TmMnO3 (Pnma): calculated and measured properties

### Highest zone-center phonon (calculated without LO-TO splitting)
| source | value | notes |
|---|---|---|
| r2SCAN+U | 626 cm⁻¹ | calculated |
| expt. | 619 cm⁻¹ | polycrystal, 295 K, Raman scattering |